Compound  Space group  Case  Functional  Mean atomic volume [Å³ per atom]  experimental value
Hf2NbTi3C6  C2/m, no. 12  -1.2% (001) biaxial strain  MACE-MPA-0 (machine-learned potential)  11.0  -
Li2CdMn3O8  R-3m, no. 166  -1.5% (11-20) biaxial strain  MACE-MPA-0 (machine-learned potential)  11.6  -
Nb2CN  Imm2, no. 44  -  PET-OMat-S (machine-learned potential)  11.4  -
ordered Sc0.5Al0.5N  Pna2_1, no. 33  -  DFT-PBE  12.3  -
GeSiN2O  Cm  +0.5% uniaxial strain along [100]  PET-MAD-S 1.6 (machine-learned potential)  12.8  -
MoW2Se9  Cmmm, no. 65  -  PET-MAD-S 1.6 (machine-learned potential)  31.5  -
ordered GeS0.25Se0.5Te0.25  Cm, no. 8  -  DFT-PBEsol  22.4  -
Ti6CN5  P2/m, no. 10  -  GFN1-xTB (tight binding)  9.3  -
CsInNb2O7  P4/mmm  -  MACE-MPA-0 (machine-learned potential)  16.4  -
B6N5P  R32, no. 155  -  rev-vdW-DF2  10.3  -
Cs2RbI3  I4/mmm  -1.5% uniaxial strain along [001]  DFT-PBEsol  53.0  -
SnPbSi  P3m1  -  DFT-PBEsol  26.5  -
AlBN2  P3m1, no. 156  -4.5% (0001) biaxial strain  PET-OMAD-S (machine-learned potential)  7.6  -
ordered InGa0.5Al0.5O3  P-6m2, no. 187  uniaxial strain ε = -3% along [11-20]  MACE-MPA-0 (machine-learned potential)  11.5  -
YAl2Si2  P-3m1, no. 164  uniaxial strain ε = +1.2% along [1-100]  PET-OMat-S (machine-learned potential)  20.2  unstrained YAl2Si2 (P-3m1): volume 20.06 Å³/atom (diffraction)
Li2NbAsO6  R3  -  DFT-PBEsol  10.3  -
ordered Si0.5Ge0.25Sn0.25  Pmm2, no. 25  -1.6% (001) biaxial strain  DFT-PBEsol  23.9  -
WReS3Se  P3m1, no. 156  -  PBE+D3(BJ)  18.0  -
NbBi  I4_1md, no. 109  +0.8% (001) biaxial strain  PW91  23.4  -
ordered InTe0.5Se0.5  Cm, no. 8  uniaxial strain ε = -1.6% along [100]  MACE-MPA-0+D3(BJ) (machine-learned potential)  32.4  -
AuGaO2  P4/mmm, no. 123  -  r2SCAN+D3(BJ)  13.0  -
Ta2NbAsO10  Pm, no. 6  under 20 GPa pressure  MACE-MPA-0 (machine-learned potential)  12.5  -
ordered Hf0.25Zr0.5Ti0.25O2  P-42m, no. 111  -0.75% (001) biaxial strain  PET-OMat-S+D3(BJ) (machine-learned potential)  10.8  -
defect chalcopyrite CdGa2Se4  I-4  -  DFT-PBE  27.2  volume 25.28 Å³/atom (diffraction)
VTaO4  R-3m  -  CHGNet 0.3.0 (machine-learned potential)  10.2  -
KMgLuH6  P3m1, no. 156  -  DFT-PBEsol  10.0  -
Ba2TaRuO6  P4/mmm, no. 123  uniaxial strain ε = -3% along [100]  DFT-r2SCAN  13.3  -
ordered Sn0.25Ge0.25Si0.5O2  C2, no. 5  -  DFT-r2SCAN  15.1  -
Cs2PtC2  P-3m1  -  MS2  29.1  volume 28.71 Å³/atom (diffraction)
YNi3GaBi  P-6m2, no. 187  -  SevenNet-l3i5 (machine-learned potential)  17.3  -
TaW  Cmmm, no. 65  -  DFT-PBE  17.0  -
TiNbC2  P4/mmm, no. 123  -  DFT (LDA)  10.3  -